First-principles data

According to r2SCAN, Ca(ClO₄)₂ (I4̄m2) has a total magnetic moment per atom of 0.00 Bohr magnetons per atom.

At the optB86b-vdW level, SbICl₈ (Cm) shows a volume of 31.2 Å³/atom. When SbICl8 (P41) is measured, the volume is 29.48 Å³/atom (diffraction).

According to r2SCAN, CaAg₂ (Imma) has a mass per unit volume of 6.15 g/cc, a decomposition energy ΔEd (compound minus competing phases) of -27 meV per atom, an E_coh of 2.89 eV atom⁻¹ and a DOS at EF of 0.36 per eV per atom.

At the r2SCAN+U level, Mn₂O₃ (C2/m) shows a total magnetic moment per atom of 0.00 Bohr magnetons per atom.

At the r2SCAN+rVV10 level, CaMnBi₂ (P4/nmm) shows a formation enthalpy of -0.52 eV atom⁻¹.

At the r2SCAN level, FeCo₂Zn (Fm3̄m) shows a volume of 11.4 Å³/atom.

According to r2SCAN+D3, Mg(ClO₄)₂·2H₂O (C2/m) has a mass per unit volume of 2.32 g/cc and a decomposition energy ΔEd (compound minus competing phases) of 49 meV per atom.

According to r2SCAN+rVV10, Cs₃NaBr₂ (P3̄m1) has a formation enthalpy of -1.30 eV atom⁻¹.

At the rev-vdW-DF2 level, As₂Se₂S (C2/m) shows a mass per unit volume of 4.86 g/cc and a decomposition energy ΔEd (compound minus competing phases) of 10 meV per atom.

At the r2SCAN level, LaSi (Cmcm) shows a mass per unit volume of 5.35 g/cc, an E_coh of 5.11 eV atom⁻¹ and a DOS at EF of 0.462 per eV per atom. As measured, LaSi (orthorhombic, Pnma) has a density of 5.386 g/cm³ (X-ray density).

According to HSE06, Ba₂GaO₃Cl (P4/nmm) has a calculated band-gap energy of 3.49 eV.

At the r2SCAN level, K₂NaPuF₆ (Fm3̄m) (remark: the magnetic order is undecided) shows a max. atomic moment of 4.33 Bohr magnetons, a μ_0M_s of 0.33 T and a ferromagnetic stabilization energy relative to the lowest competing magnetic order of 0.0 meV per magnetic atom.

At the HSE06 level, Li₃Ni₄O₈ (C2/m) shows a HSE06 band gap of 1.80 eV.

According to r2SCAN+rVV10, ZnGaAsTe (Pmm2) has a total magnetic moment per atom of 0.00 Bohr magnetons per atom.

According to PBE, MnF₂ (I4/mcm) has a volume of 12.1 Å³/atom. Experiment gives MnF2 (P42/mnm) a volume of 13.11 Å³/atom (diffraction).

At the r2SCAN level, Th₂Ir₂C (P3̄m1) shows a mass per unit volume of 13.60 g/cc, a decomposition energy ΔEd (compound minus competing phases) of 641 meV per atom, an E_coh of 6.98 eV atom⁻¹ and a DOS at EF of 0.59 per eV per atom.

According to r2SCAN+rVV10, Pm₂S (P3̄m1) (remark: 4f moments left out) has a max. atomic moment of 0.20 Bohr magnetons, a μ_0M_s of 0.00 T, a modulus of the electron spin polarization P(EF) of 0.0 % and a ferromagnetic stabilization energy relative to the lowest competing magnetic order of -19 meV per magnetic atom.

At the PBE level, hexagonal ReB₂ (P6₃/mmc) shows a mass per unit volume of 12.55 g/cc, a decomposition energy ΔEd (compound minus competing phases) of -113 meV per atom, an E_coh of 7.21 eV atom⁻¹ and a DOS at EF of 0.21 per eV per atom. As measured, it has a density of 12.68 g/cm³ (hexagonal, theoretical density from lattice).

At the r2SCAN+D4 level, C₅N₃Cl₃ (Cmcm) shows a total magnetic moment per atom of 0.00 Bohr magnetons per atom.

At the r2SCAN+rVV10 level, Co₅O₈ (F4̄3m) shows a max. atomic moment of 2.63 Bohr magnetons, a μ_0M_s of 0.47 T, a modulus of the electron spin polarization P(EF) of 100 % and a ferromagnetic stabilization energy relative to the lowest competing magnetic order of 36 meV per magnetic atom.

At the G0W0 from r2SCAN level, RbK₃S₂ (R3m) shows a minimum over k of Ec(k) − Ev(k) in r2SCAN-based G0W0 of 4.24 eV and an offset of the smallest direct gap above the band gap in G0W0 starting from r2SCAN of 0.11 eV.

At the r2SCAN level, Zr₃Te₃SeS (R3̄m) shows a volume of 27.2 Å³/atom.

At the r2SCAN level, TiCuAl (Cmcm) shows a shear elastic modulus of 88 GPa and a Young's modulus of 217 GPa.

According to PBEsol, LiZrNi₂H₅ (P4/mmm) has a calculated band-gap energy of 0.00 eV.